Simulation summary

The (101) surface of CoAg2Cu2 (I4/mmm) (8.1 Å film) was studied in GAM, where its calculated band gap equals 0.00 eV.
Ni2Ge3O8 (110) (C2/m) (4.9 Å slab) was studied in HSE03, where its calculated band gap equals 3.29 eV.
Within HSE06 hybrid DFT, Hg3Te2Se (Pm) is found to have a calculated band gap of 0.00 eV.
Within HSE06 hybrid DFT, BaCaZnAs2 (Cmc21) is found to have a calculated band gap of 1.13 eV.
ZnAl3 (110) (P4/mmm) (10.0 Å slab) was studied in HSE06 hybrid DFT, where its calculated band gap equals 0.00 eV.
NbCl4 (C2/m) was studied in r2SCAN+D3(BJ), where its calculated band gap equals 1.25 eV.
fergusonite LaNbO4 (110) (4.9 Å slab) was studied in HSE06 hybrid DFT, where its calculated band gap equals 5.77 eV. In experiments on bulk LaNbO4 (monoclinic fergusonite, C2/c), the band gap is 4.35 eV (powder, UV-vis diffuse reflectance).
TaAlN2 (11-20) (P3m1) (9.3 Å slab) was studied in HSEsol (remark: doubtful), where its calculated band gap equals 0.50 eV.
Within HSE06 hybrid DFT, PtBiSe (P213) is found to have a calculated band gap of 0.00 eV. Experiment gives PtBiSe (pyrite type) a band gap of 0 eV (a metal, no gap).
A 2D sheet of SnPtS2Se2 (Cm) (number of layers: 2) was studied in r2SCAN+D3(BJ)-ATM+SOC, where its calculated band gap equals 0.74 eV.
The (11-20) surface of Ba6IrPt (R-3) (7.6 Å film) was studied in r2SCAN meta-GGA, where its calculated band gap equals 0.00 eV.
Within HSE06 hybrid DFT, Hg2ZnSTe2 (11-20) (P3m1) (8.7 Å slab) is found to have a calculated band gap of 1.70 eV.